DFT results

monoclinic PbS (P2_1/m); HSE; calculated band gap 1.45 eV; vs experimental value: PbS (phase not stated): band gap = 0.41 eV (bulk crystal)
rhombohedral NaRb2TlF6 (R-3), -2.25% biaxial strain in the (0001) plane, other dimensions held; GGA-PBEsol; energy difference ΔE with respect to the unstrained lattice 5.130 meV per atom; average in-plane normal stress (+ tensile, − compressive) -2.256 GPa
trigonal ordered Cd0.75Zn0.25S0.125Se0.875 (P3m1), +4.5% biaxial strain in the (0001) plane; BEEF-vdW; calculated lowest direct band-gap energy E_dir 0.544 eV
orthorhombic K3F2Br (Immm), +4.5% uniaxial strain along [100]; r²SCAN; calculated lowest direct band-gap energy E_dir 5.290 eV
tetragonal Zr2AgAl2 (P4/mbm); AM05 (remark: doubtful: it includes the strain energy of another functional's geometry); ΔHf -0.39 eV atom⁻¹
β-HfMo2O8, +2% biaxial strain in the (001) plane; GGA-PBEsol; average volume per atom 13.1 Å³/atom
orthorhombic Hf2PbGeO8 (Cmmm); GGA-PBEsol; S-wave velocity of the polycrystalline material 3.232 km s⁻¹; Debye temperature ΘD from the average sound velocity 469.4 K
NaMoCl6 (R-3); GGA-PBEsol; average volume per atom 24.8 Å³/atom
Rb2PtO2 (Immm); GGA-PBEsol; effective mass of electrons 1.56 mₑ
ZrSe2 (R-3m); optB88-vdW; calculated band gap 0.26 eV; vs experimental value: ZrSe2 (phase not stated): band gap = 1.2 eV (single crystal, 298 K, indirect, E perpendicular to c, optical transmission)
monoclinic V2Au (C2/m); GGA-PBEsol; incompressibility 191 GPa
rhombohedral CoCu3 (R-3m); GGA-PBEsol; average volume per atom 11.1 Å³/atom
rhombohedral SrAl2SnO6 (R-3); GGA-PBEsol; hole effective mass mh* harmonically averaged over directions 1.915 mₑ; Voigt–Reuss–Hill shear modulus 61.56 GPa; E_VRH 156.7 GPa; elastic constant C11 284.7 GPa; elastic constant C12 84.70 GPa; elastic constant C13 39.74 GPa
orthorhombic Sr2Au (Cmce); r²SCAN; average volume per atom 42.5 Å³/atom
monoclinic VMoNbS6 (Cm), +1% biaxial strain in the (001) plane; r²SCAN+D3(BJ); average volume per atom 18.2 Å³/atom
rhombohedral SrCu (R-3m), -2% uniaxial strain along [0001]; SevenNet-l3i5 (machine-learned potential); energy difference ΔE with respect to the unstrained lattice 1.048 meV per atom; σ (uniaxial, tension positive) -0.529 GPa
tetragonal Ag2Cu2Sn (I4mm); r²SCAN; lowest zone-centre optic mode frequency (negative when imaginary) 55.08 cm-1
monoclinic ordered Mg0.25Hg0.25Zn0.5Te (Cm); PET-OMat-S (machine-learned potential); ΔHf -0.48 eV atom⁻¹
tetragonal ordered Ga0.2Al0.8As0.4Sb0.6 (I-4m2); TM; average volume per atom 26.3 Å³/atom
tetragonal Hf4PtZn (P4/mmm); GGA-PBEsol; ΔHf -0.47 eV atom⁻¹
YInH6 (R-3m); GAM; N(E) within ~0.2 eV of EF 0.100 states/eV per atom
CsNaGe2H6 (Pm); GGA-PBEsol; direction-averaged optical dielectric constant 3.718; directionally averaged long-wavelength refractive index 1.928
tetragonal BaRhGeSi2 (I4mm); HSEsol; N(E) within ~0.2 eV of EF 0.327 states/eV per atom; Voigt–Reuss–Hill shear modulus 43.44 GPa; E_VRH 114.1 GPa; elastic constant C11 140.8 GPa; elastic constant C12 97.13 GPa; elastic constant C13 71.65 GPa
NiSiO3 (R-3), -1.5% uniaxial strain along [0001]; MACE-MPA-0 (machine-learned potential); energy difference ΔE with respect to the unstrained lattice 2.026 meV per atom; σ (uniaxial, tension positive) -4.754 GPa
hexagonal Sr2Zn2Sb2O (P6_3/mmc); GGA-PBEsol (remark: doubtful); static dielectric constant 19.7
orthorhombic V2Pd (Fmmm); GGA-PBEsol; ΔHf -0.16 eV atom⁻¹
Ba2Sc2P2O (I4/mmm); LDA; calculated band gap 0.00 eV
triclinic ordered AgZnAl0.5Ga0.5Se3 (P1); r²SCAN; lowest zone-centre optic mode frequency (negative when imaginary) 36.10 cm-1
B3As2Sb (Imm2), +1.5% uniaxial strain along [010]; r²SCAN; calculated lowest direct band-gap energy E_dir 1.465 eV
monoclinic CuAlTe2 (Pm), at 1 GPa; MS1; calculated band gap 0.84 eV; vs experimental value: CuAlTe2 (I-42d) at ambient pressure: band gap = 2.06 eV
NbRuIrCo (Pmmm); HISS; lowest zone-centre optic mode frequency (negative when imaginary) 161.3 cm-1
orthorhombic InAsO4 (C222_1); r²SCAN; effective mass of electrons 0.39 mₑ